Computed values

Formula	Space group	Theory	Result	experiment
Cs3YSb2	Ibam	r2SCAN+rVV10 shifted to the HSE06 gap	zero-frequency electronic refractive index 2.44; optical permittivity ε_opt 5.96; index of refraction at 589 nm 3.13; long-wavelength Δn 0.091; optical birefringence at 589 nm 0.143; direct optical absorption onset E_onset at 1 μm⁻¹ 1.78 eV	-
Cs2Li2PaSe4	C2/m	r2SCAN+rVV10 shifted to the HSE06 gap	zero-frequency electronic refractive index 2.11; optical permittivity ε_opt 4.45; index of refraction at 589 nm 2.19; long-wavelength Δn 0.075; optical birefringence at 589 nm 0.096; direct optical absorption onset E_onset at 1 μm⁻¹ 3.12 eV	-
Na2HgZnBr6	R32, #155	r2SCAN+rVV10 shifted to the HSE06 gap	zero-frequency electronic refractive index 1.84; optical permittivity ε_opt 3.40; index of refraction at 589 nm 1.90; long-wavelength Δn 0.213; optical birefringence at 589 nm 0.251; Abbe number 20	-
Sn2P2S6	C2/m	r2SCAN+rVV10 shifted to the HSE06 gap	zero-frequency electronic refractive index 2.67; optical permittivity ε_opt 7.16; index of refraction at 589 nm 2.96; long-wavelength Δn 0.376; optical birefringence at 589 nm 0.500; direct optical absorption onset E_onset at 1 μm⁻¹ 2.40 eV	Sn2P2S6 (Pc): refractive index = 2.8 (single crystal, at 1313 nm)
EuYSi2O7	C2, #5	r2SCAN shifted to the HSE06 gap	zero-frequency electronic refractive index 1.71; optical permittivity ε_opt 2.91; index of refraction at 589 nm 1.73; long-wavelength Δn 0.064; optical birefringence at 589 nm 0.075; Abbe number 29	-
Cs2Ag2HfTe4	C222, #21	r2SCAN+rVV10 shifted to the HSE06 gap	zero-frequency electronic refractive index 2.45; optical permittivity ε_opt 6.02; index of refraction at 589 nm 2.70; long-wavelength Δn 0.024; optical birefringence at 589 nm 0.030; direct optical absorption onset E_onset at 1 μm⁻¹ 2.70 eV	-
Cs2SrH2Cl2	I4/mmm, #139	r2SCAN+rVV10 shifted to the HSE06 gap	zero-frequency electronic refractive index 1.65; optical permittivity ε_opt 2.74; index of refraction at 589 nm 1.68; long-wavelength Δn 0.012; optical birefringence at 589 nm 0.013; Abbe number 33	-
Tl3(SO4)F	P-43m, #215	r2SCAN shifted to the HSE06 gap	zero-frequency electronic refractive index 1.93; optical permittivity ε_opt 3.73; index of refraction at 589 nm 1.99; Abbe number 22; direct optical absorption onset E_onset at 1 μm⁻¹ 4.27 eV; calculated absorption onset relative to the band gap 0.84 eV	-
Y2Ti2O7	C2/m	r2SCAN shifted to the HSE06 gap	zero-frequency electronic refractive index 1.91; optical permittivity ε_opt 3.65; index of refraction at 589 nm 1.95; long-wavelength Δn 0.024; optical birefringence at 589 nm 0.028; Abbe number 34	Y2Ti2O7 (Fd-3m): refractive index = 2.34 (quoted bulk value)
C6H6S6	P21/c, #14	r2SCAN+rVV10 shifted to the HSE06 gap	zero-frequency electronic refractive index 2.06; optical permittivity ε_opt 4.22; index of refraction at 589 nm 2.13; long-wavelength Δn 0.325; optical birefringence at 589 nm 0.389; Abbe number 18	-
Mg2B2O5	P-1, #2	r2SCAN shifted to the HSE06 gap	zero-frequency electronic refractive index 1.62; optical permittivity ε_opt 2.61; index of refraction at 589 nm 1.63; long-wavelength Δn 0.077; optical birefringence at 589 nm 0.079; Abbe number 80	Mg2B2O5 (suanite, P21/c): refractive index = 1.639 (at 589 nm, biaxial crystal)
SrTeO4	C2/c, #15	r2SCAN shifted to the HSE06 gap	zero-frequency electronic refractive index 1.85; optical permittivity ε_opt 3.43; index of refraction at 589 nm 1.89; long-wavelength Δn 0.066; optical birefringence at 589 nm 0.074; Abbe number 32	-
LiBa2Fe2N3	C2/c, #15	r2SCAN shifted to the HSE06 gap	zero-frequency electronic refractive index 2.86; optical permittivity ε_opt 8.18; index of refraction at 589 nm 3.47; long-wavelength Δn 0.556; optical birefringence at 589 nm 1.137; direct optical absorption onset E_onset at 1 μm⁻¹ 1.62 eV	-
RbFeF4	Pmmn, #59	r2SCAN+U shifted to the HSE06 gap	zero-frequency electronic refractive index 1.52; optical permittivity ε_opt 2.32; index of refraction at 589 nm 1.54; long-wavelength Δn 0.038; optical birefringence at 589 nm 0.041; Abbe number 43	-
LiNiPaS3	P21/m, #11	r2SCAN shifted to the HSE06 gap	zero-frequency electronic refractive index 3.82; optical permittivity ε_opt 14.6; index of refraction at 589 nm 2.97; long-wavelength Δn 0.830; optical birefringence at 589 nm 0.513; direct optical absorption onset E_onset at 1 μm⁻¹ 0.77 eV	-
RbClF6	R-3, #148	r2SCAN shifted to the HSE06 gap	zero-frequency electronic refractive index 1.78; optical permittivity ε_opt 3.16; index of refraction at 589 nm 1.84; long-wavelength Δn 0.010; optical birefringence at 589 nm 0.009; Abbe number 16	-
SrAg2ZrF8	Pmmm, #47	r2SCAN shifted to the HSE06 gap	zero-frequency electronic refractive index 1.59; optical permittivity ε_opt 2.54; index of refraction at 589 nm 1.61; long-wavelength Δn 0.013; optical birefringence at 589 nm 0.015; Abbe number 59	-
CuMn2InSe4	I-42m	r2SCAN+rVV10 shifted to the HSE06 gap	zero-frequency electronic refractive index 2.64; optical permittivity ε_opt 6.99; index of refraction at 589 nm 3.07; long-wavelength Δn 0.026; optical birefringence at 589 nm 0.043; direct optical absorption onset E_onset at 1 μm⁻¹ 1.97 eV	-
Rb4Cu2BiAs	Amm2	r2SCAN+rVV10 shifted to the HSE06 gap	zero-frequency electronic refractive index 2.57; optical permittivity ε_opt 6.60; index of refraction at 589 nm 3.28; long-wavelength Δn 0.355; optical birefringence at 589 nm 0.607; direct optical absorption onset E_onset at 1 μm⁻¹ 2.11 eV	-
RbMg2TlBi2	P4mm	r2SCAN+rVV10 shifted to the HSE06 gap	zero-frequency electronic refractive index 3.72; optical permittivity ε_opt 13.9; index of refraction at 589 nm 4.82; long-wavelength Δn 0.333; optical birefringence at 589 nm 1.243; direct optical absorption onset E_onset at 1 μm⁻¹ 1.15 eV	-
CdGeIrO6	P-31c, #163	r2SCAN shifted to the HSE06 gap	zero-frequency electronic refractive index 2.67; optical permittivity ε_opt 7.11; index of refraction at 589 nm 3.72; long-wavelength Δn 0.449; optical birefringence at 589 nm 1.432; direct optical absorption onset E_onset at 1 μm⁻¹ 1.75 eV	-
Rb3VO3S	R3c	r2SCAN+rVV10 shifted to the HSE06 gap	zero-frequency electronic refractive index 1.79; optical permittivity ε_opt 3.20; index of refraction at 589 nm 1.84; long-wavelength Δn 0.054; optical birefringence at 589 nm 0.080; Abbe number 23	-
Sr6As2PI3	C2/m, #12	r2SCAN+rVV10 shifted to the HSE06 gap	zero-frequency electronic refractive index 2.33; optical permittivity ε_opt 5.41; index of refraction at 589 nm 2.60; long-wavelength Δn 0.003; optical birefringence at 589 nm 0.066; direct optical absorption onset E_onset at 1 μm⁻¹ 2.31 eV	-
In8Te12S3	C2/c, #15	r2SCAN+rVV10 shifted to the HSE06 gap	zero-frequency electronic refractive index 3.33; optical permittivity ε_opt 11.1; index of refraction at 589 nm 3.67; long-wavelength Δn 0.096; optical birefringence at 589 nm 2.061; direct optical absorption onset E_onset at 1 μm⁻¹ 1.65 eV	-